HSE06 gives Cs12CaHg11Sb12Se36 (Cm) a theoretical minimum vertical gap between the valence and conduction bands of 1.92 eV, a theoretical band gap including spin-orbit coupling of 1.79 eV, a theoretical density of 5.40 g/cm³ and an E_hull (compound itself excluded from the hull) of 48 meV per atom.
HSE06 gives Ca3GeO (Pnma) a theoretical minimum vertical gap between the valence and conduction bands of 0.68 eV and a theoretical band gap including spin-orbit coupling of 0.63 eV. Measurements on Ca3GeO (Imma) find a band gap of 0.8 eV (powder, diffuse reflectance).
HSE06 gives monoclinic In2MgGeN4 (#7) a theoretical minimum vertical gap between the valence and conduction bands of 2.12 eV.
HSE06 predicts that tetragonal CdSiP2 (#122) has a theoretical minimum vertical gap between the valence and conduction bands of 2.02 eV, a theoretical band gap including spin-orbit coupling of 2.01 eV, a theoretical density of 3.96 g/cm³ and an E_hull (compound itself excluded from the hull) of -102 meV per atom. When it is measured, the smallest direct gap is 2.75 eV (chalcopyrite, 300 K, A, B, C transitions unresolved, electroreflectance), the band gap is 2.2 eV and the density is 4 g/cm³ (chalcopyrite).
HSE06 gives tetragonal PrSF (#129) (remark: 4f levels left out) a theoretical minimum vertical gap between the valence and conduction bands of 2.16 eV and a theoretical band gap including spin-orbit coupling of 2.08 eV. In the lab, PrSF (P4/nmm) shows an optical gap of 2.6 eV (tetragonal, PbFCl type, diffuse reflectance).
HSE06+D3 gives MgIn2Te2S2 (R-3m) a theoretical minimum vertical gap between the valence and conduction bands of 2.39 eV, a theoretical band gap including spin-orbit coupling of 1.79 eV, a theoretical density of 4.92 g/cm³ and an E_hull (compound itself excluded from the hull) of 61 meV per atom.
HSE06 gives monoclinic Sb2PSe2 (#12) a theoretical minimum vertical gap between the valence and conduction bands of 0.55 eV.
HSE06+D3 predicts that rhombohedral AlS (aluminum sulfide) (#160) has a theoretical minimum vertical gap between the valence and conduction bands of 3.27 eV, a theoretical density of 2.35 g/cm³ and an E_hull (compound itself excluded from the hull) of 77 meV per atom.
HSE06 gives diaspore (AlO2H) (#62) a theoretical minimum vertical gap between the valence and conduction bands of 7.74 eV.
HSE06 predicts that LiNbO3-type SnMgO3 has a theoretical minimum vertical gap between the valence and conduction bands of 4.32 eV.
HSE06 gives HgCd4S5 (I-4) a theoretical minimum vertical gap between the valence and conduction bands of 1.77 eV and a theoretical band gap including spin-orbit coupling of 1.75 eV.
HSE06 gives triclinic Al3Co5Sm4Ba12O30 (#1) (remark: 4f levels left out) a theoretical minimum vertical gap between the valence and conduction bands of 3.11 eV.
HSE06 predicts that hexagonal Ba3Ti3O12B2 (#189) has a theoretical minimum vertical gap between the valence and conduction bands of 4.15 eV.
HSE06 gives tetragonal Sr12Al14O33 (strontium aluminum oxide) (#82) a theoretical minimum vertical gap between the valence and conduction bands of 2.84 eV and a theoretical band gap including spin-orbit coupling of 2.82 eV.
HSE06 predicts that monoclinic PbSi7N10 (#7) has a theoretical minimum vertical gap between the valence and conduction bands of 4.24 eV and a theoretical band gap including spin-orbit coupling of 3.57 eV.
HSE06 predicts that rhombohedral Rb2PdBr6O18 (#148) has a theoretical minimum vertical gap between the valence and conduction bands of 3.45 eV.
HSE06 gives tetragonal HgLi2SiO4 (#121) a theoretical minimum vertical gap between the valence and conduction bands of 3.76 eV and a theoretical band gap including spin-orbit coupling of 2.69 eV.
HSE06 predicts that monoclinic CuPt2Se4 (copper platinum selenide) (#10) has a theoretical minimum vertical gap between the valence and conduction bands of 0.79 eV and a theoretical band gap including spin-orbit coupling of 0.46 eV.
HSE06 predicts that trigonal Pb2Bi2Te5 (lead bismuth telluride) (#164) has a theoretical minimum vertical gap between the valence and conduction bands of 1.00 eV.
HSE06 predicts that wurtsalt ZrZnN2 has a theoretical minimum vertical gap between the valence and conduction bands of 3.96 eV, a theoretical density of 6.26 g/cm³ and an E_hull (compound itself excluded from the hull) of -38 meV per atom.
r²SCANh gives rhombohedral YInTe2 (yttrium indium telluride) (#166) a theoretical minimum vertical gap between the valence and conduction bands of 1.49 eV, a theoretical band gap including spin-orbit coupling of 0.55 eV, a theoretical density of 5.57 g/cm³ and an E_hull (compound itself excluded from the hull) of 26 meV per atom.
HSE06 predicts that rhombohedral Cs6OCl4 (#167) has a theoretical minimum vertical gap between the valence and conduction bands of 3.25 eV.
HSE06 predicts that monoclinic Ca2BeN2 (calcium beryllium nitride) (#12) has a theoretical minimum vertical gap between the valence and conduction bands of 2.28 eV.
HSE06 gives otavite (CdCO3) (#167) a theoretical minimum vertical gap between the valence and conduction bands of 5.62 eV and a theoretical band gap including spin-orbit coupling of 4.74 eV.